First-principles data

Q: What does PET-OMAD-S+D3(BJ) (machine-learned potential) give for CuAu-ordered InGaSb2 (space group #115) (-2% biaxial strain in the (001) plane)?
A: The energy relative to the unstrained cell is 5.037 meV/atom and the mean in-plane stress, positive in tension is -1.307 GPa.

Q: What does DFT-PBE give for In2SeS (space group #31) (at 4 GPa)?
A: The lattice constant a is 4.032 Å, the lattice constant b is 4.241 Å, the lattice constant c is 10.95 Å, the density is 6.041 g/cm³, the mean distance to the nearest neighbour is 2.580 Å and the shortest distance from S to its first shell of neighbours is 2.532 Å.

Q: What does PET-OMAD-S (machine-learned potential) give for HfTiTa2Si8 (space group #6) (remark: without LO-TO splitting)?
A: The highest zone-center phonon is 446 cm-1.

Q: What does DFT-PBE give for NbVW2 (space group #10) (-1.2% uniaxial strain along [010])?
A: The density of states within about 0.2 eV of the Fermi level is 0.793 states/eV per atom, the mean Fermi velocity is 4.919 10⁵ m/s, the energy relative to the unstrained cell is 1.390 meV/atom and the uniaxial stress, positive in tension is -2.473 GPa.

Q: What does DFT-PBE give for Fe6Co (space group C2/m) (-1% uniaxial strain along [001])?
A: The volume is 11.4 Å³/atom.

Task: estimate the DFT-PBEsol result for matlockite-type BaFBr (space group #129) (+1.2% uniaxial strain along [110]).
Answer: energy relative to the unstrained cell 0.479 meV/atom and uniaxial stress, positive in tension 0.604 GPa

Q: What does MACE-MPA-0+D3(BJ) (machine-learned potential) give for GaAl3P3As (space group #160) (+3% uniaxial strain along [0001], other dimensions held)?
A: The energy relative to the unstrained cell is 9.686 meV/atom and the uniaxial stress, positive in tension is 4.891 GPa.

In experiments on HfN (Fm-3m), the volume is 11.53 Å³/atom (diffraction).
Task: estimate the DFT-r2SCAN result for B1 hafnium nitride.
Answer: volume 11.5 Å³/atom

Q: What does DFT-r2SCAN give for Mn5Cr6VO16 (space group #1)?
A: The magnetic moment is 0.21 μB/atom.

Q: What does DFT-PBE give for SrY2Si2 (space group P4mm) (+2% uniaxial strain along [001])?
A: The energy relative to the unstrained cell is 0.690 meV/atom and the uniaxial stress, positive in tension is 0.349 GPa.

Q: What does DFT-PBEsol give for GaAlP2 (space group #156) (-2% uniaxial strain along [11-20])?
A: The lowest optical phonon at the zone centre (negative if imaginary) is 85.20 cm⁻¹, the mean electronic relative permittivity is 9.431 and the long-wavelength refractive index (mean over directions) is 3.071.

Q: What does DFT-PBEsol give for Al4PSb3 (space group #25)?
A: The volume is 26.8 Å³/atom.

Q: What does rigid-ion Morse (force field) give for Ba2ZrTiO6 (space group #123) (+0.75% biaxial strain in the (001) plane)?
A: The energy relative to the unstrained cell is 1.579 meV/atom and the mean in-plane stress, positive in tension is 2.412 GPa.

Task: estimate the PET-OMat-S (machine-learned potential) result for TiMoN2 (space group P-3m1).
Answer: bulk modulus 298 GPa

Task: estimate the DFT (LDA) result for PbSi5N8 (space group #6).
Answer: formation energy -0.95 eV/atom

Q: What does DFT-PBE give for PdNi (space group #187) (+0.75% biaxial strain in the (10-10) plane)?
A: The volume is 13.5 Å³/atom.

In experiments on unstrained SnO2 (P42/mnm), the volume is 11.92 Å³/atom (diffraction).
Task: estimate the rigid-ion Morse (force field) result for cassiterite (tin dioxide) (-1% biaxial strain in the (001) plane).
Answer: volume 11.8 Å³/atom

Task: estimate the PET-OMat-S (machine-learned potential) result for V5CN4 (space group #87).
Answer: lowest optical phonon at the zone centre (negative if imaginary) 150.8 cm⁻¹

Q: What does DFT-PBEsol give for Zr2MoHfSi4 (space group #6) (remark: doubtful: it includes the strain energy of another functional's geometry)?
A: The formation energy is -0.77 eV/atom.

Q: What does DFT-PBE give for In7Ga (space group Cmmm) (+1.5% uniaxial strain along [100])?
A: The density of states within about 0.2 eV of the Fermi level is 0.462 states/eV per atom and the uniaxial stress, positive in tension is 0.049 GPa.

Task: estimate the SevenNet-0 (machine-learned potential) result for Ba2YBiO6 (space group #123) (P4/mmm order with 33% unlike pairs).
Answer: energy relative to the Fm-3m order 77.53 meV/atom

Q: What does PBE+D3(BJ) give for Hf3ZrS5Se3 (space group #8) (-1% biaxial strain in the (100) plane) (remark: doubtful: the gap is so narrow that the bands may be inverted)?
A: The electron effective mass is 0.45 m_e.

In experiments on TiN (Fm-3m), the volume is 9.49 Å³/atom (diffraction).
Task: estimate the DFT-PBEsol result for TiN (space group P63/mmc).
Answer: volume 9.6 Å³/atom

Q: What does PBE+D3(BJ) give for AlB3N4 (space group #44) (at 1 GPa)?
A: The electron effective mass is 0.59 m_e.